Computed values

- ZnSe (zinc monoselenide), -1.5% axial strain in the [111] direction: r2SCAN calculated minimum direct energy gap 1.830 eV; vs experiment: ZnSe (F-43m): band gap 2.7 eV (p-type)
- ScInAl2N4 (P-4m2): rSCAN E_f -1.25 eV atom⁻¹
- CdGaAsS (R3m, #160), -1% equibiaxial strain in (0001): LDA strain energy 2.083 meV per atom, avg. in-plane stress (+ = tension) -1.430 GPa
- Hf2TaCN (R3m, #160): PBEsol K0 238 GPa
- WOBr3 (tungsten(V) oxytribromide) (C2/m, #12): HSE06 density of electronic states g(E) within roughly 0.2 eV on either side of the Fermi level 0.453 states/eV per atom
- rhombohedral zinc thioindate (R3m, #160), +1% equibiaxial strain in (0001): TASK calculated minimum direct energy gap 1.079 eV; vs experiment: unstrained ZnIn2S4 (R3m): band gap 2.99 eV (single crystal, 91 K, optical absorption)
- Mg2GaBiO6 (R3, #146): HSE06 conduction-band effective mass 0.36 m_e
- Ba4SrAu2S7O (Cm, #8), +1.5% equibiaxial strain in (100): PBEsol lowest ω_opt(Γ) (< 0 if imaginary) 41.69 1/cm
- Lu2Mn3NiSn4 (C222, #21): r2SCAN (remark: doubtful; without LO-TO splitting) highest optical phonon frequency at Γ 244 1/cm
- LaScO3 (lanthanum scandium oxide) (P-6m2, #187): PBEsol ε(0) 16.6; vs experiment: LaScO3 (Pnma): static permittivity 30 (298 K)
- ordered AlSI0.25Cl0.25Br0.5 (P1, #1): PET-OMat-S+D3(BJ) (machine-learned potential) E_f -1.25 eV atom⁻¹
- PbSnSSe (P2/m), -0.5% uniaxial strain along [100]: PBEsol (remark: without LO-TO splitting) highest optical phonon frequency at Γ 204 1/cm